Mg₂RuSi [P6₃/mmc, No. 194]
functional: r2SCAN+rVV10
bulk modulus B: 101 GPa

Be₂SnGeAs₄ [I4̄, No. 82]
functional: r2SCAN
bulk modulus B: 72 GPa

MgNiGe2O6 [R3]
functional: r2SCAN+U
calculated direct band gap: 4.14 eV

PdTeI [P4₂/mmc, No. 131]
functional: r2SCAN+rVV10
current spin polarization P (majority minus minority): 0.00 %
rms Fermi velocity: 7.87 10⁵ m/s
minimum plasma energy ħω_p over all directions: 1.23 eV
resistivity scaling figure of merit ρ_0 × λ: 25.8 10⁻¹⁶ Ω m²
resistivity × electron MFP, best axis: 9.8 10⁻¹⁶ Ω m²
ρλ along the worst axis: 142.2 10⁻¹⁶ Ω m²

manganese selenogallate [I4̄, No. 82]
functional: Boltzmann equation in r2SCAN+rVV10
remark: without scattering by spins
ratio of maximum to minimum directional lattice thermal conductivity at 300 K from the Boltzmann transport equation with the r2SCAN functional: 1.42
κ_lat along the lowest-conductivity axis (T = 300 K, BTE, r²SCAN): 5.35 W m-1 K-1
direction-averaged lattice thermal conductivity κ_L at 300 K from dispersion-corrected r2SCAN: 6.09 W m-1 K-1

ZrN [P63/mmc]
functional: r2SCAN
volume: 12 Å³/atom
measured: ZrN (Fm-3m): volume = 11.99 Å³/atom (diffraction)

La4Pt2Bi [I-42d]
functional: r2SCAN+rVV10, from the optical spectrum
ħω_p (Drude): 2.06 eV

La₂SiP [Cmcm, No. 63]
functional: HSE06
net spin moment: 0.0 μB/atom

Zn₄BeS₅ [I4̄m2, No. 119]
functional: r2SCAN
maximum directional lattice thermal conductivity at 300 K from the Boltzmann transport equation with r2SCAN: 21.52 W m-1 K-1
lattice thermal conductivity enhancement on isotopic purification at 300 K (r2SCAN): 5.8 %

MgHg₄Te₅ [I4̄m2, No. 119]
functional: r2SCAN+rVV10
theoretical density: 7.06 g cm⁻³
E_hull (compound itself excluded from the hull): 7 meV atom⁻¹
crystal binding energy relative to isolated atoms: 2.06 eV/atom

Nb₂VC₂ (101̄) surface [C2/c, No. 15]
functional: r2SCAN
surface energy γ: 2.1 J/m2

MgZn₂(AsO₄)₂ [P2₁/c, No. 14]
functional: r2SCAN
maximum directional lattice thermal conductivity at 300 K from the Boltzmann transport equation with r2SCAN: 2.73 W m-1 K-1